Calculated properties

Ru3Rh (P-6m2, No. 187) was studied in r2SCAN, where its volume equals 13.5 Å³ per atom.
ordered ZnS0.5Te0.5 (R3m, No. 160) (-1.5% uniaxial strain along [0001]) was studied in Stillinger-Weber (force field), where its volume equals 24.1 Å³ per atom.
TaMo3 (P4/mmm, No. 123) was studied in r2SCAN, where its volume equals 16.1 Å³ per atom.
zinc-blende beryllium sulfide (+3% uniaxial strain along [111]) was studied in PBEsol, where its volume equals 14.4 Å³ per atom.
B1 niobium carbide (+0.8% biaxial strain in the (001) plane) was studied in PBEsol, where its volume equals 11.2 Å³ per atom. Measurements on unstrained NbC (Fm-3m) find a volume of 11.16 Å³/atom (diffraction).
HfZrCAs (P3m1, No. 156) was studied in RPBE, where its volume equals 16.7 Å³ per atom.
Rb2SiF6 (rubidium hexafluorosilicate) (Fm-3m, No. 225) was studied in PBEsol, where its volume equals 16.6 Å³ per atom.
Ga3N2As (P3m1, No. 156) was studied in PBEsol, where its volume equals 14.7 Å³ per atom.
wurtzite beryllium oxide (-0.5% biaxial strain in the (0001) plane) was studied in Tersoff (force field), where its volume equals 7.4 Å³ per atom. In the lab, unstrained BeO (P63mc) shows a volume of 6.90 Å³/atom (diffraction).
Within PBEsol, bcc potassium (remark: doubtful) is found to have a volume of 70.7 Å³ per atom. Measurements on it find a volume of 75.62 Å³/atom (diffraction).
Within PBEsol, ordered Cd0.5Zn0.5O (P-4m2, No. 115) is found to have a volume of 13.9 Å³ per atom.
CsCl-type TiOs was studied in PBE, where its volume equals 14.9 Å³ per atom. As measured, TiOs (Pm-3m) has a volume of 14.47 Å³/atom (diffraction).
ordered Ge0.25Si0.75 (P3m1, No. 156) was studied in PET-OMAD-S (machine-learned potential), where its volume equals 20.6 Å³ per atom.
TiMoC (P3m1, No. 156) was studied in r2SCAN, where its volume equals 12.5 Å³ per atom.
Within MACE-MPA-0 (machine-learned potential), HfMoN (P3m1, No. 156) is found to have a volume of 13.4 Å³ per atom.
Within TPSS, La2SbP (P4/mmm) is found to have a volume of 31.4 Å³ per atom.